First-principles data

Compound & Symmetry & measured & Functional & Remark & Result \\
\hline
Sr7H12F2 & P-6 & - & HSE06 hybrid DFT & - & calculated minimum direct energy gap 4.68 eV; calculated Eg (with SOC) 4.59 eV \\
La2TiTe4Se & Pnma & - & HSE06 hybrid DFT & - & calculated minimum direct energy gap 0.99 eV; calculated Eg (with SOC) 0.75 eV \\
SrCa2GeS4 & P3m1 & - & r2SCAN meta-GGA & - & calculated minimum direct energy gap 1.41 eV \\
TmAuS2 & R-3m & - & HSE06 hybrid DFT & 4f levels left out & calculated minimum direct energy gap 3.56 eV \\
Ca2PaN3 & C2/c & - & HSE06 hybrid DFT & - & calculated minimum direct energy gap 2.57 eV; calculated Eg (with SOC) 2.30 eV \\
AgHgTeI & Pmma & - & HSE06+D3 & - & calculated minimum direct energy gap 1.90 eV; density 7.43 g/cm³ \\
Be2GaPN4 & Pnma & - & HSE06 hybrid DFT & - & calculated minimum direct energy gap 6.35 eV \\
BiCuOI2 & R3m & - & HSE06+D3 & - & calculated minimum direct energy gap 1.66 eV; calculated Eg (with SOC) 0.76 eV; density 7.33 g/cm³; ΔE vs. competing phases 87 meV per atom \\
CsAsSe2 & P21/c & - & HSE06 hybrid DFT & - & calculated minimum direct energy gap 2.35 eV; calculated Eg (with SOC) 2.31 eV \\
Cs6PtGa4S10 & C2/m & - & HSE06 hybrid DFT & - & calculated minimum direct energy gap 3.23 eV; calculated Eg (with SOC) 3.08 eV \\
Y3Si6N11 & P4bm & - & HSE06 hybrid DFT & - & calculated minimum direct energy gap 4.33 eV; calculated Eg (with SOC) 4.30 eV \\
SnV2I6 & R3m & - & HSE06 hybrid DFT & - & calculated minimum direct energy gap 2.75 eV \\
NaCu3Sn2O6 & C2/m & NaCu3Sn2O6 (C2/c): band gap = 2.2 eV (powder, diffuse reflectance at room temperature) & HSE06 hybrid DFT & - & calculated minimum direct energy gap 1.82 eV; calculated Eg (with SOC) 1.81 eV \\
ScAsS3 & Pnma & - & HSE06 hybrid DFT & - & calculated minimum direct energy gap 1.49 eV; calculated Eg (with SOC) 1.49 eV; density 2.98 g/cm³; ΔE vs. competing phases 51 meV per atom \\
Al2HfO5 & Cmcm & - & HSE06 hybrid DFT & - & calculated minimum direct energy gap 6.84 eV; calculated Eg (with SOC) 6.84 eV; density 5.87 g/cm³; ΔE vs. competing phases 85 meV per atom \\
TiSi2O6 & C2 & - & HSE06 hybrid DFT & - & calculated minimum direct energy gap 6.21 eV \\